## PbSnTe2 (space group P4/mmm, #123)
r2SCAN results
mean atomic volume: 34 Å3/atom

## Sr2RuCuZn6 (space group C2/m, #12)
r2SCAN results
mean atomic volume: 21 Å3/atom

## Pd6SbTe2 (space group I4mm, #107), at 10 GPa
r2SCAN results
mean atomic volume: 18 Å3/atom

## Mg2As2O7 (space group P-1)
SevenNet-0+D3(BJ) (machine-learned potential) results
mean atomic volume: 12 Å3/atom
observed: Mg2As2O7 (C2/m): volume 11.77 Å³/atom (diffraction)

## SnSi5 (space group P-3m1, #164)
GFN1-xTB (tight binding) results
mean atomic volume: 23 Å3/atom

## B2 NiMn (space group Pm-3m), +1% biaxial strain in the (001) plane
r2SCAN results
mean atomic volume: 13 Å3/atom
observed: unstrained NiMn (Pm-3m): volume 13.23 Å³/atom (diffraction)

## Nb8Sn3AuC4 (space group Imm2), at 6 GPa
PET-OMAD-S (machine-learned potential) results
mean atomic volume: 15 Å3/atom

## Pb2SnSiP4 (space group I-4, #82)
rVV10+U results
mean atomic volume: 26 Å3/atom

## Cs2Cu2HfTe4 (space group C222, #21)
PBEsol results
mean atomic volume: 33 Å3/atom

## Ga3B5N6Sb2 (space group Pm, #6)
r2SCAN results
remark: doubtful: it relaxed to a cell whose proportions differ from the given one's by over 8%
mean atomic volume: 14 Å3/atom

## TiMo4Al (space group C2/m, #12), -1.5% uniaxial strain along [001]
r2SCAN results
mean atomic volume: 16 Å3/atom

## ordered In0.75Ga0.25Se (space group P3m1, #156), -1.6% uniaxial strain along [11-20]
PET-OMat-S+D3(BJ) (machine-learned potential) results
mean atomic volume: 28 Å3/atom

## CoGeO3 (space group R32, #155), no spin
PBEsol results
mean atomic volume: 9 Å3/atom
observed: CoGeO3 (C2/c): volume 11.11 Å³/atom (diffraction)

## Nb2V2C3 (space group C2/m)
HSE06 results
mean atomic volume: 11 Å3/atom

## AuTlI4 (space group C2/m, #12), at 0.5 GPa
PBEsol results
mean atomic volume: 37 Å3/atom

## Cd2Hg2SeTe3 (space group P3m1, #156)
PBEsol results
mean atomic volume: 33 Å3/atom

## Sc3TlC (space group Pm-3m, #221)
PET-OMat-S (machine-learned potential) results
mean atomic volume: 19 Å3/atom

## Sn3Te4 (space group C2/m), at 4.5 GPa
PBEsol results
mean atomic volume: 29 Å3/atom

## SrTiNiAs2 (space group F222)
PBEsol results
mean atomic volume: 20 Å3/atom

## MgIr2O6 (space group P-42_1m, #113)
MACE-MPA-0 (machine-learned potential) results
mean atomic volume: 11 Å3/atom

## GaBN2 (space group P-6m2, #187)
LDA results
remark: doubtful: it relaxed to a cell whose proportions differ from the given one's by over 8%
mean atomic volume: 12 Å3/atom

## HfCuGeSi (space group P4/nmm, #129)
OFR2 results
mean atomic volume: 15 Å3/atom

## FeCoNi14 (space group Amm2, #38)
EAM (force field) results
mean atomic volume: 11 Å3/atom

## PtNi (space group Pmmn, #59)
r2SCAN results
mean atomic volume: 13 Å3/atom